Within HSE06+D3, Pb2Sb3O9Br (R-3, No. 148) is found to have a cell volume per atom of 16.4 Å3/atom. Within HSE06, Ca12NiCu11As12 (calcium nickel copper arsenide) (P-62m, No. 189) is found to have a total magnetic moment per atom of 0.00 μB/atom. Ca4Zn2As2Te3 (P-3m1, No. 164) was studied in r²SCAN+rVV10, where its cell volume per atom equals 26.5 Å3/atom. ScTiN2 (scandium titanium nitride) (P4/nmm, No. 129) was studied in r²SCAN, where its enthalpy of formation equals -2.04 eV per atom. 4H-SrMnO3 (P63/mmc, No. 194) was studied in HSE06, where its calculated energy gap equals 3.53 eV. Experiment gives SrMnO3 (4H hexagonal perovskite, P63/mmc) a band gap of 2.5 eV (film, UV-Vis transmission). Cu2ZrSe3 (copper zirconium selenide) (C2/m, No. 12) was studied in r²SCAN, where its enthalpy of formation equals -0.89 eV per atom. Within r²SCAN, Y3GaS2 (yttrium gallium sulfide) (Immm, No. 71) is found to have a D_calc of 4.88 g/cm^3, an energy relative to competing phases of 14 meV atom⁻¹, a cohesive energy of 5.30 eV per atom and a density of states at the Fermi level of 0.18 per eV per atom. Ni26Bi15S16 (Pm) was studied in r²SCAN (remark: the magnetic order is undecided), where its highest magnetic moment on any atom equals 0.64 μB, its μ_0M_s equals 0.01 T, its spin polarization ratio at the Fermi energy (absolute value) equals 0.00 % and its E(lowest non-FM order) − E(FM) equals 2 meV per magnetic atom.